When As substituting for Se (next to 3 W) in TaWS2Se2 (P3m1) (1 in 8) is calculated with PBE+D3(BJ) (remark: doubtful), the density of states within about 0.4 eV of the Fermi level is 0.492 states/eV per atom.
When MnNiP (P-62m) is calculated with PBE, the density of states within about 0.4 eV of the Fermi level is 0.648 states/eV per atom, the spin polarisation near the Fermi level is -45.00 % and the largest spin moment on one atom is 2.311 μB.
We ran LAK on a phosphorus dopant on a carbon site (site 3 of 5) in TaSi4C5 (P3m1) (site fraction 1/20) and found that its density of states within about 0.4 eV of the Fermi level is 0.143 states/eV per atom.
When Bi substituting for Pt in PdPtSTe (Pmm2) (12.5% Bi) is calculated with PBEsol, the density of states within about 0.4 eV of the Fermi level is 0.239 states/eV per atom.
We ran LDA on a tungsten dopant on a titanium site (site 3 of 3) in HfTi5N6 (P2/m) (W doping level: 10%) and found that its density of states within about 0.4 eV of the Fermi level is 0.378 states/eV per atom.
We ran PBE on Hf2NbCN2 (Pmm2) and found that its density of states within about 0.4 eV of the Fermi level is 0.295 states/eV per atom.
When TaWMo3P5 (P3m1) is calculated with PBEsol, the density of states within about 0.4 eV of the Fermi level is 0.395 states/eV per atom.
When a phosphorus dopant on a germanium site in Si3CGe2 (Imm2) (P doping level: 10%) is calculated with GFN1-xTB (tight binding), the density of states within about 0.4 eV of the Fermi level is 0.102 states/eV per atom.
We ran revPBE on TiNbCN (I-4m2) and found that its density of states within about 0.4 eV of the Fermi level is 0.347 states/eV per atom.
When Hf2CSn MAX phase is calculated with PBE (remark: doubtful), the density of states within about 0.4 eV of the Fermi level is 0.345 states/eV per atom.
We ran LAK on fcc Li and found that its density of states within about 0.4 eV of the Fermi level is 0.445 states/eV per atom, its Drude plasma energy (mean over directions) is 7.017 eV and its resistivity times mean free path, ρλ (mean over directions) is 9.589 10⁻¹⁶ Ω m². In experiments on Li (Im-3m), the plasma energy is 6.4 eV (Drude fit to optical data).
We ran r²SCAN on CuNiSe2 (P3m1) and found that its density of states within about 0.4 eV of the Fermi level is 0.534 states/eV per atom.
We ran PBEsol on SrCo2P2 (I4/mmm) and found that its density of states within about 0.4 eV of the Fermi level is 0.702 states/eV per atom, its spin polarisation near the Fermi level is 15.27 % and its largest spin moment on one atom is 0.329 μB.
When YRu2Si2 (I4/mmm) is calculated with PBEsol, the density of states within about 0.4 eV of the Fermi level is 0.490 states/eV per atom.
We ran r²SCAN on NbSi2C3 (P3m1) and found that its density of states within about 0.4 eV of the Fermi level is 0.339 states/eV per atom.
When neutral palladium on the arsenic site in PdAs2 (Pa-3) (simulation box of 24 atoms) is calculated with r²SCAN, the density of states within about 0.4 eV of the Fermi level is 0.243 states/eV per atom.
When a tungsten dopant on a zirconium site (site 3 of 3) in Zr5Al2C3 (C2/m) (site fraction 1/15) is calculated with r²SCAN, the density of states within about 0.4 eV of the Fermi level is 0.310 states/eV per atom.
We ran vdW-DF-cx on a neutral Pd vacancy (8-fold site) in SrPd5 (P6/mmm) (36-atom cell) and found that its density of states within about 0.4 eV of the Fermi level is 0.808 states/eV per atom.
When a tantalum dopant on a titanium site in B27 TiSi (Ta doping level: 12.5%) is calculated with PBE, the density of states within about 0.4 eV of the Fermi level is 0.422 states/eV per atom.
We ran rev-vdW-DF2 on Ti2TaNbC4 (R3m) and found that its density of states within about 0.4 eV of the Fermi level is 0.301 states/eV per atom.
When Nb5CN4 (I4/m) is calculated with PBE, the density of states within about 0.4 eV of the Fermi level is 0.399 states/eV per atom.
We ran SCAN on a cadmium dopant on a lithium site in Li2AgP (P63/mmc) (Cd doping level: 25%) and found that its density of states within about 0.4 eV of the Fermi level is 0.191 states/eV per atom.
We ran rSCAN on TiTaCo6 (P4/mmm) and found that its density of states within about 0.4 eV of the Fermi level is 0.967 states/eV per atom.
When neutral iridium on the copper site in Mo3IrCuAl3 (P3m1) (simulation box of 32 atoms) is calculated with LDA, the density of states within about 0.4 eV of the Fermi level is 0.582 states/eV per atom.